{"compound": "ScMgAgSn", "space_group": "No. 47", "method": "DFT-r2SCAN", "elastic constant (C11) [GPa]": 112, "elastic constant (C12) [GPa]": 68.6, "elastic constant (C13) [GPa]": 55.2, "elastic constant (C22) [GPa]": 121, "elastic constant (C23) [GPa]": 40.2, "elastic constant (C33) [GPa]": 95.1}
{"compound": "Zn₃Ga₂Te₆", "space_group": "No. 5", "method": "DFT-HSE06", "calculated band gap [eV]": 1.53, "experiment": "Zn3Ga2Te6 (alloy, F-43m): band gap = 1.53 eV (300 K, handbook value)"}
{"compound": "Rb₃Al₂Bi₃", "space_group": "No. 63", "method": "r²SCAN shifted to the HSE06 gap with spin–orbit coupling", "calculated onset above band gap [eV]": 0.11, "onset of direct absorption at 10 per μm [eV]": 1.61, "direct absorption at 589 nm [per μm]": 32, "efficiency of an ideal solar cell 0.5 μm thick by direct absorption [%]": 21.7}
{"compound": "CoNb₂S₆", "space_group": "No. 2", "method": "r²SCAN+rVV10", "largest spin moment within a sphere [μB]": 1.03}
{"compound": "Ca₇Bi₃N₂", "space_group": "No. 65", "method": "r²SCAN+rVV10", "volume [Å³ per atom]": 24.7}
{"compound": "Sr₆TiRu₂O₁₂", "space_group": "No. 12", "method": "DFT-r2SCAN", "mean electron effective mass [electron masses]": 1.10}
{"compound": "Ba₇Sc₆Al₂O₁₉", "space_group": "No. 194", "method": "DFT-r2SCAN", "mean Bader basin volume (Ba) [Å³]": 24.3, "mean Bader basin volume (Sc) [Å³]": 8.4, "mean Bader basin volume (Al) [Å³]": 3.4, "mean Bader basin volume (O) [Å³]": 14.9}
{"compound": "Na2Cd2O3", "space_group": "P21/c", "method": "DFT-r2SCAN", "field gradient Vzz (Na) [×10²¹ V/m²]": 1.73, "field gradient's asymmetry (Na)": 0.63, "quadrupole coupling size (Na) [MHz]": 4.34, "highest NQR line (Na) [MHz]": 2.31, "field gradient Vzz (Cd) [×10²¹ V/m²]": 14.4, "field gradient's asymmetry (Cd)": 0.53}
{"compound": "MgMn₃Rh₃P₄", "space_group": "No. 187", "method": "DFT-r2SCAN", "field gradient Vzz (Mg) [×10²¹ V/m²]": 0.01, "field gradient Vzz (Mn) [×10²¹ V/m²]": -4.44, "field gradient's asymmetry (Mn)": 0.26, "quadrupole coupling size (Mn) [MHz]": 35.4, "highest NQR line (Mn) [MHz]": 10.5, "field gradient Vzz (Rh) [×10²¹ V/m²]": 1.32}
{"compound": "CaMg₂Ni", "space_group": "No. 63", "method": "DFT-r2SCAN", "interband ε2 (3 eV)": 5.1, "interband ε2 (5 eV)": 1.9}
{"compound": "ordered ScMg₀.₅Zn₀.₅", "space_group": "No. 123", "method": "DFT-r2SCAN", "volume [Å³ per atom]": 20.9}
{"compound": "VMnAs", "space_group": "No. 62", "method": "DFT-r2SCAN", "site moments (V) [μB]": -2.06, "site moments (Mn) [μB]": 3.21, "site moments (As) [μB]": 0.03}